Computed values

| Compound | Space group | Method | Formation energy [eV per atom] | experiment |
|---|---|---|---|---|
| Cu2InO4 | R-3m | r2SCAN meta-GGA | -1.1 | - |
| LiBa3Zn2Si3 | P-62m | r2SCAN+rVV10 | -0.4 | - |
| ordered Sn0.5Si0.5 | P63mc | r2SCAN+rVV10 | 0.2 | - |
| Rh4PbBi3 | P-6m2 | DFT (PBEsol) | -0.1 | - |
| Ag2ZnSnO4 | P2/c | HSE06 hybrid DFT | -1.0 | - |
| GaO | I4/mmm | r2SCAN meta-GGA | -1.7 | - |
| BiHgO2Cl | Pnma | r2SCAN+rVV10 | -1.0 | - |
| BaGaSi5 | Pnma | r2SCAN meta-GGA | -0.2 | - |
| Be5P4F10 | P-4m2 | r2SCAN+rVV10 | -2.7 | - |
| Rh2Ge | Fm-3m | r2SCAN meta-GGA | -0.4 | - |
| Al2SiB2 | P3m1 | r2SCAN meta-GGA | 0.1 | - |
| Ta8WRe3Au12 | P4mm | r2SCAN meta-GGA | -0.2 | - |
| Hg5Bi2 | R-3m | r2SCAN+rVV10 | 0.1 | - |
| SbAs7Cl20 | P1 | rev-vdW-DF2 | -0.7 | - |
| AsTeSe2 | P1 | vdW-DF-cx | 0.0 | - |
| YAgMgTe3 | R3m | r2SCANh | -1.1 | - |
| CoAsTe | P21/c | r2SCAN+rVV10 | -0.3 | - |
| cubic pyrochlore AgSbO3 | - | r2SCAN meta-GGA | -1.1 | - |
| perovskite CaMnO3 | Pnma | r2SCAN+U | -2.5 | formation enthalpy -1238 kJ/mol (powder) |
| Cs2K2O | Cmcm | r2SCAN meta-GGA | -0.6 | - |
| AlSiAs | P3m1 | r2SCAN meta-GGA | -0.3 | - |
| pyrite-type NiP2 | - | r2SCAN meta-GGA | -0.4 | NiP2 (C2/c): formation enthalpy -40 kcal/mol (298 K) |
| HfBeB | P-6m2 | r2SCAN+rVV10 | -0.7 | - |
| SrIr2As2 | P4/nmm | r2SCAN meta-GGA | -0.7 | - |
| YAuC | C2/m | r2SCAN meta-GGA | -0.5 | - |
| ordered BeTe0.8S0.2 | I-4 | r2SCAN+rVV10 | -0.6 | - |
| LiZrAs | P63/mmc | r2SCAN meta-GGA | -0.8 | - |
| Be2InGa3Sn2As8 | P-4 | r2SCAN meta-GGA | -0.3 | - |
| Li6Pd5As | P2/m | r2SCAN meta-GGA | -0.5 | - |
| Zr3BeB5 | P-62m | r2SCAN meta-GGA | -0.9 | - |
| half-Heusler TaCoSn | F-43m | r2SCAN+rVV10 | -0.3 | - |
| Li2PtSb | F-43m | r2SCAN meta-GGA | -0.7 | - |